DFT results

| Compound | Space group | Theory | Remark | E_f [eV per atom] | expt. |
|---|---|---|---|---|---|
| ordered In0.5Ga0.5P | No. 166 | RPBE | doubtful: it includes the strain energy of another functional's geometry | 0.04 | - |
| C5Si9 | R3m | GGA-PBE | - | 0.45 | - |
| Ba3BPO3 | No. 194 | GGA-PBE | - | -2.24 | - |
| cubic V3Si | - | SevenNet-0 (machine-learned potential) | - | -0.47 | formation enthalpy = -185.6 kJ/mol (powder, calorimetry) |
| TaZrSi2 | No. 47 | GGA-PBEsol | - | -0.44 | - |
| anatase HfO2 | I41/amd | DFT-LDA | - | -3.83 | HfO2 (phase not stated): formation enthalpy = -1113.7 kJ/mol |
| CoNi2 | Fm-3m | optB88-vdW | doubtful: it includes the strain energy of another functional's geometry | 0.58 | - |
| NiCo2Fe | No. 99 | GGA-PBE | - | -0.01 | - |
| Lu2GaBiO6 | P-6m2 | GGA-PBEsol | doubtful: it includes the strain energy of another functional's geometry | -2.56 | - |
| SnP | P-6m2 | GGA-PBEsol | - | 0.08 | - |
| thortveitite-type Sc2Si2O7 | - | MACE-MPA-0 (machine-learned potential) | - | -3.34 | - |
| Zn3S2Se | No. 146 | r²SCAN | - | -0.93 | - |
| Sn4CSi3 | No. 25 | LAK | doubtful: it includes the strain energy of another functional's geometry | 0.49 | - |
| ordered TaS1.5Se0.5 | No. 156 | DFT-LDA | - | -1.14 | - |
| Pd2InAs | Pmn21 | DFT-LDA | - | -0.47 | - |
| ordered Mg0.5Cd0.5Cu2SiSe4 | No. 6 | GGA-PBE | doubtful: it includes the strain energy of another functional's geometry | -0.45 | - |